Sc2Ge2Se5 (P-3m1) / r²SCAN+rVV10 / hole conductivity effective mass (directional harmonic mean) 0.461 mₑ
In4Ga2P3As3 (Cm), -1.5% biaxial strain in the (001) plane / PBEsol (remark: doubtful: the gap is so narrow that the bands may be inverted) / hole conductivity effective mass (directional harmonic mean) 0.064 mₑ
AlGa3N4 (P3m1), (10-10)-plane biaxial strain: -0.5% / BLYP+D3 / hole conductivity effective mass (directional harmonic mean) 0.501 mₑ
SiGe (Cm) / PBEsol / hole conductivity effective mass (directional harmonic mean) 0.135 mₑ
Mo3WTe8 (Imm2), uniaxially strained by -1.2% along [010] / LDA / hole conductivity effective mass (directional harmonic mean) 1.292 mₑ
ZnCdTe2 (P-4m2) / PBEsol+D3(BJ) / hole conductivity effective mass (directional harmonic mean) 0.186 mₑ
cubic hafnium dioxide / PBEsol / hole conductivity effective mass (directional harmonic mean) 0.706 mₑ / polycrystalline shear modulus in the Voigt-Reuss-Hill approximation 120.7 GPa / aggregate Young's modulus Y (VRH) 315.4 GPa / elastic modulus C44 72.49 GPa / polycrystalline transverse sound velocity 3.305 km/s; vs experiment: HfO2 (P21/c): shear modulus = 109.2 GPa (powder, sonic resonance at room temperature); HfO2 (monoclinic, P21/c): Young's modulus = 246 GPa (ceramic, 298 K)
zirconium orthosilicate (P321) / PBE / hole conductivity effective mass (directional harmonic mean) 1.581 mₑ
NaLiC2 (Imm2) / PBE / hole conductivity effective mass (directional harmonic mean) 2.035 mₑ
CdMgGeSiO6 (R3) / PBEsol / hole conductivity effective mass (directional harmonic mean) 1.992 mₑ
SnSiO4 (Cc) / mBJ (remark: doubtful) / hole conductivity effective mass (directional harmonic mean) 5.234 mₑ
ZrHf3O8 (Cmmm), under 10 GPa / r2SCAN (remark: doubtful) / hole conductivity effective mass (directional harmonic mean) 0.703 mₑ